When titanium orthosilicate (TiSiO4) (#65) (under uniaxial strain of -0.75% in the [100] direction) is calculated with RPBE, the calculated band gap is 1.14 eV.
We ran HSEsol on W2MoSi6 (#21) and found that its calculated band gap is 0.36 eV.
We ran LDA on Cd2InVO6 (#12) (under uniaxial strain of -2% in the [001] direction) and found that its calculated band gap is 1.09 eV.
When Li3Au (Fm-3m) is calculated with SCAN, the calculated band gap is 0.00 eV.
We ran r²SCAN on Li2AuIn (F-43m) (at 5 GPa) and found that its calculated band gap is 0.00 eV.
We ran HSE on MgPb4Se2Te3 (#119) and found that its calculated band gap is 0.87 eV.
We ran GGA-PBEsol on Al8NAs4Sb3 (#156) (lattice fixed to that of Ga8NAs4Sb3) and found that its calculated band gap is 0.00 eV.
When cubic PTO is calculated with HSE, the calculated band gap is 2.63 eV.
We ran HSE06@PBE on PbCdF4 (#166) and found that its calculated band gap is 4.58 eV.
When C40 chromium disilicide is calculated with HSEsol, the calculated band gap is 1.36 eV. When it is measured, the band gap is 0.4 eV (hexagonal C40, quoted from earlier experiments).
When Hf3CN2 (P-3m1) is calculated with TPSS, the calculated band gap is 0.00 eV.
We ran PBEsol0 on zirconium germanate (ZrGeO4) (#65) and found that its calculated band gap is 3.59 eV.
We ran GGA-PBEsol on TaWCN (#25) (under biaxial strain of -1% in the (001) plane) and found that its calculated band gap is 0.00 eV.
We ran TPSS on WMoS4 (#187) (under biaxial strain of +2% in the (0001) plane) and found that its calculated band gap is 0.54 eV. In experiments on unstrained WMoS4 (alloy, P63/mmc), the band gap is 1.4 eV (photoluminescence at ambient conditions).
We ran r²SCAN on Tl2InSbS4 (I-42m) and found that its calculated band gap is 1.14 eV.
We ran rev-vdW-DF2 on InGaSe2 (R3m) and found that its calculated band gap is 0.24 eV.